First-principles data

Within r2SCAN+rVV10, hexagonal Ca-Y compound CaY3 [No. 187] is found to have a shear modulus of 21 GPa and a Young's modulus of elasticity of 52 GPa.

Within r²SCAN, tetragonal ZnHgGe2As4 [No. 82] is found to have a shear modulus of 37 GPa and a Young's modulus of elasticity of 93 GPa.

Within r2SCAN+rVV10, monoclinic Ba2AgP2O8 [No. 12] is found to have a shear modulus of 25 GPa and a Young's modulus of elasticity of 66 GPa.

Within r²SCAN, orthorhombic tantalum rhenium silicide (TaReSi) [No. 46] is found to have a shear modulus of 124 GPa and a Young's modulus of elasticity of 324 GPa.

hexagonal sodium calcium aluminum antimonide (Na3Ca3AlSb4) [No. 186] was studied in r2SCAN+rVV10, where its shear modulus equals 18 GPa and its Young's modulus of elasticity equals 46 GPa.

hexagonal Pr-Ag-Al compound PrAg2Al3 [No. 191] was studied in r²SCAN, where its shear modulus equals 57 GPa and its Young's modulus of elasticity equals 142 GPa.

hexagonal Ta3SiC2 [No. 194] was studied in r²SCAN, where its shear modulus equals 104 GPa and its Young's modulus of elasticity equals 276 GPa.

CuGa15Bi8P8 [C2] was studied in r2SCAN+rVV10, where its shear modulus equals 29 GPa and its Young's modulus of elasticity equals 75 GPa.

Within r²SCAN, tetragonal Mg-Cu-Au compound MgCu3Au4 [No. 139] is found to have a shear modulus of 29 GPa and a Young's modulus of elasticity of 82 GPa.

monoclinic sodium manganese chromium oxide (Na2MnCr2O6) [No. 12] was studied in r2SCAN+U, where its shear modulus equals 68 GPa and its Young's modulus of elasticity equals 169 GPa.

Within r²SCAN, monoclinic HgAg2SiSe3S [No. 8] is found to have a shear modulus of 12 GPa and a Young's modulus of elasticity of 34 GPa.

Within r²SCAN, orthorhombic zirconium zinc oxide (Zr4ZnO2) [No. 63] is found to have a shear modulus of 79 GPa and a Young's modulus of elasticity of 205 GPa.

CsWN2 [Fd-3m] was studied in r²SCAN, where its shear modulus equals 29 GPa and its Young's modulus of elasticity equals 81 GPa.

orthorhombic Tb-Ni-Sn compound Tb2Ni2Sn [No. 71] was studied in r²SCAN, where its shear modulus equals 32 GPa and its Young's modulus of elasticity equals 86 GPa.

orthorhombic hafnium disilicide [No. 70] was studied in r²SCAN, where its shear modulus equals 111 GPa and its Young's modulus of elasticity equals 264 GPa.

MgHg4In2Te8 [I-4m2] was studied in r2SCAN+rVV10, where its shear modulus equals 14 GPa and its Young's modulus of elasticity equals 36 GPa.

Pr2Ni5B4 [C2/m] was studied in r²SCAN, where its shear modulus equals 74 GPa and its Young's modulus of elasticity equals 191 GPa.

Within r²SCAN, MnGa2 [P-1] is found to have a shear modulus of 26 GPa and a Young's modulus of elasticity of 71 GPa.

Within r²SCAN, monoclinic Fe-Co-Ni compound FeCo4Ni8 [No. 12] is found to have a shear modulus of 92 GPa and a Young's modulus of elasticity of 241 GPa.

Within r²SCAN, trigonal Ni-Cu compound NiCu2 [No. 164] is found to have a shear modulus of 73 GPa and a Young's modulus of elasticity of 194 GPa.

orthorhombic ruthenium diboride was studied in PBEsol, where its shear modulus equals 176 GPa and its Young's modulus of elasticity equals 442 GPa. Measurements on RuB2 (Pmmn) find a Young's modulus of 366 GPa (polycrystal, nanoindentation).

Within r2SCAN+rVV10, Hf7TiO16 [P1] is found to have a shear modulus of 112 GPa and a Young's modulus of elasticity of 282 GPa.

Within r2SCAN+rVV10, orthorhombic Ti-Pd-Pt compound Ti2Pd2Pt [No. 63] is found to have a shear modulus of 44 GPa and a Young's modulus of elasticity of 123 GPa.

Within r²SCAN, MnNi4 [I4/m] is found to have a shear modulus of 90 GPa and a Young's modulus of elasticity of 234 GPa. As measured, MnNi4 (alloy, Fm-3m) has a Young's modulus of 191 GPa (nanoindentation).

tetragonal zinc nickel oxide (ZnNi2O4) [No. 88] was studied in r²SCAN, where its shear modulus equals 69 GPa and its Young's modulus of elasticity equals 185 GPa.

Within r²SCAN, orthorhombic Er-Ni-Al compound Er2Ni2Al [No. 71] is found to have a shear modulus of 41 GPa and a Young's modulus of elasticity of 110 GPa.

Within r²SCAN, monoclinic K4As2Se5 [No. 14] is found to have a shear modulus of 9 GPa and a Young's modulus of elasticity of 23 GPa.

ThTa2O7 [Imma] was studied in r²SCAN, where its shear modulus equals 98 GPa and its Young's modulus of elasticity equals 242 GPa.

Within r²SCAN, hexagonal niobium chromium silicide (NbCrSi) [No. 189] is found to have a shear modulus of 113 GPa and a Young's modulus of elasticity of 279 GPa.

Within r2SCAN+rVV10, ZrNI [R-3m] is found to have a shear modulus of 26 GPa and a Young's modulus of elasticity of 68 GPa.

Ba2NbO(PO4)2F [P21] was studied in r²SCAN, where its shear modulus equals 28 GPa and its Young's modulus of elasticity equals 70 GPa.

Within r²SCAN, monoclinic molybdenum arsenide (Mo2As3) [No. 12] is found to have a shear modulus of 75 GPa and a Young's modulus of elasticity of 188 GPa.